Computed values

Crystal, Space group, System, Theory, Remark, Result, experiment
RbB3C5, Amm2, on the lattice of CsB3C5, PBEsol, -, mean nearest-neighbour distance 1.660 angstrom; mean Rb-site bond distance (CN = 12) 3.389 angstrom, -
ordered Zr0.125Ti0.875Si, Pmmm, +2% uniaxial strain along [100], MACE-MPA-0 (machine-learned potential), -, strain energy 0.771 meV/atom; uniaxial stress (tension positive) 0.897 GPa, -
Li2TaSbO6, R3, -, PET-OMat-S (machine-learned potential), -, K_0 141 GPa, -
alpha-WO3, P4/ncc, -, SevenNet-0 (machine-learned potential), -, relative energy E_rel (reference: P-421m structure) -0.03 meV/atom, -
HfVAlC, P-3m1, P-3m1 order with 25% unlike pairs, PBE, -, ρ 7.715 g/cm³; mean nearest-neighbour distance 2.328 angstrom; lattice constant a 3.118 angstrom; unit cell dimension c 27.45 angstrom, -
YRh3C, Pm-3m, -1.5% uniaxial strain along [111], PBEsol, -, lattice constant a 4.115 angstrom; ρ 9.763 g/cm³; mean nearest-neighbour distance 2.224 angstrom; d_min(Rh–first shell) 2.058 angstrom; largest Rh–ligand distance in the first coordination shell 2.058 angstrom; avg. transverse strain ε_T 0.511 %, unstrained YRh3C (Pm-3m): a = 4.126 Å (powder)
trigonal Ti2C, R-3m, -1.5% biaxial strain in the (10-10) plane, PBE, -, mean atomic volume 13 Å³ per atom, -
CdI2-type MgI2, -, -2% biaxial strain in the (0001) plane, PBE+D3(BJ), -, directionally averaged hole effective mass (harmonic mean) 0.668 mₑ; strain energy 5.363 meV/atom; average in-plane stress (tensile positive) -1.308 GPa, -
Ir4CdAlB4, C2/m, -, PBE, doubtful: it includes the strain energy of another functional's geometry, formation energy from the elements -0.3 eV atom⁻¹, -
ordered Ge0.25Si0.75, P3m1, -1.5% biaxial strain in the (0001) plane, r²SCAN, -, directionally averaged hole effective mass (harmonic mean) 0.223 mₑ; strain energy 6.947 meV/atom; average in-plane stress (tensile positive) -3.639 GPa, -
In2PAs, P3m1, -, PET-OMAD-S+D3(BJ) (machine-learned potential), -, K_0 64 GPa, -
CoZrP2, P4/nmm, "+3% uniaxial strain along [001], other dimensions held", MACE-MPA-0 (machine-learned potential), without LO-TO splitting, ω_max(Γ) 352 1/cm, -
ordered Hf0.2Ti0.8N, Immm, -, PBE, -, electronic DOS in a window of about ±0.2 eV centered on the Fermi energy 0.419 states/eV per atom, -
spinel Y2CdS4, -, +1% biaxial strain in the (001) plane, PET-OMAD-S (machine-learned potential), -, strain energy 1.056 meV/atom; average in-plane stress (tensile positive) 0.665 GPa, -
Ruddlesden-Popper Sr2ZrO4, I4/mmm, "-2.4% uniaxial strain along [001], other dimensions held", PBEsol, -, strain energy 7.231 meV/atom; uniaxial stress (tension positive) -6.343 GPa, -
InSbPAs, Pmm2, -, AM05, doubtful, electronic DOS in a window of about ±0.2 eV centered on the Fermi energy 0.259 states/eV per atom; average v_F 5.957 10⁵ m/s, -